DFT results

With r²SCAN, we obtain for Pb3HfZr2S9 (space group Cmmm) an atomic volume of 25.2 Å^3/atom.
With r2SCAN+SOC, we obtain for cubic yttrium platinum antimonide (YPtSb) (space group #216) (+1% biaxial strain in the (001) plane) an atomic volume of 24.0 Å^3/atom. Measurements on unstrained YPtSb (F-43m) find a volume of 23.05 Å³/atom (diffraction).
With vdW-DF-cx, we obtain for rhombohedral As₂CuLi₂Tl (space group #160) (at 10 GPa) an atomic volume of 17.0 Å^3/atom.
With PET-MAD-S 1.6 (machine-learned potential), we obtain for orthorhombic GaPd₂Sb (space group #31) an atomic volume of 17.9 Å^3/atom.
With PET-MAD-S 1.6 (machine-learned potential), we obtain for gamma-CuTi-type AgZr an atomic volume of 20.1 Å^3/atom. Experimentally, it has a volume of 19.85 Å³/atom (diffraction).
With r²SCAN, we obtain for orthorhombic AlGaO₄Zn (space group #74) (+4.5% biaxial strain in the (100) plane) an atomic volume of 10.5 Å^3/atom.
With GFN1-xTB (tight binding), we obtain for copper (Cu) an atomic volume of 14.0 Å^3/atom. In the lab, it shows a volume of 11.83 Å³/atom (diffraction).
Calculations on TiSi (space group Cmmm) with r²SCAN yield an atomic volume of 14.4 Å^3/atom.
With Stillinger-Weber (force field), we obtain for CdZnS2 (space group R3m) (-2.4% uniaxial strain along [0001]) an atomic volume of 21.9 Å^3/atom.
With GGA-PBEsol, we obtain for cubic AlInO₃ (space group #221) an atomic volume of 9.9 Å^3/atom.
With GGA-PBE, we obtain for orthorhombic InLiO₄Sn (space group #26) an atomic volume of 12.5 Å^3/atom.
With PET-OMat-S (machine-learned potential), we obtain for tetragonal Al₂Na₂PbSi (space group #99) an atomic volume of 24.0 Å^3/atom.
Calculations on rhombohedral C₂TaV (space group #166) (+1.5% uniaxial strain along [0001]) with PET-OMat-S (machine-learned potential) yield an atomic volume of 10.3 Å^3/atom.
Calculations on orthorhombic Cl₂CsK (space group #63) with PET-OMat-S (machine-learned potential) yield an atomic volume of 37.6 Å^3/atom.
Calculations on rhombohedral CGe₃ (space group #160) with GGA-PBEsol yield an atomic volume of 17.5 Å^3/atom.
Calculations on tetragonal silicon dioxide (SiO₂) (space group #82) (-0.75% biaxial strain in the (110) plane) with non-SCC DFTB (tight binding) yield an atomic volume of 14.7 Å^3/atom. As measured, unstrained SiO2 (P3221) has a volume of 12.58 Å³/atom (298 K, diffraction).
Calculations on rhombohedral SeTeZn₂ (space group #160) with GGA-PBEsol yield an atomic volume of 25.0 Å^3/atom.
Calculations on tetragonal Cu₂MgSnTe₄ (space group #82) with MACE-MPA-0+D3(BJ) (machine-learned potential) yield an atomic volume of 29.4 Å^3/atom.
With MACE-MPA-0 (machine-learned potential), we obtain for GeSi3O8 (space group C2) (-2.4% biaxial strain in the (100) plane) an atomic volume of 15.0 Å^3/atom.
With GGA-PBEsol, we obtain for tetragonal Hf₂NbO₈Zr (space group #115) (+1% biaxial strain in the (110) plane) an atomic volume of 10.9 Å^3/atom.
Calculations on monoclinic GeSiTi₂ (space group #10) (-3.6% uniaxial strain along [100]) with r²SCAN yield an atomic volume of 14.9 Å^3/atom.
Calculations on beta-LiPb (space group Pm-3m) with GGA-PBEsol yield an atomic volume of 21.5 Å^3/atom. As measured, LiPb (Pm-3m) has a volume of 21.84 Å³/atom (diffraction).
Calculations on cubic aluminum monoxycarbide (Al₂CO) (space group #216) with SevenNet-l3i5+D3(BJ) (machine-learned potential) yield an atomic volume of 11.4 Å^3/atom.
With GGA-PBEsol, we obtain for YSc2N3 (space group P-3m1) an atomic volume of 12.2 Å^3/atom.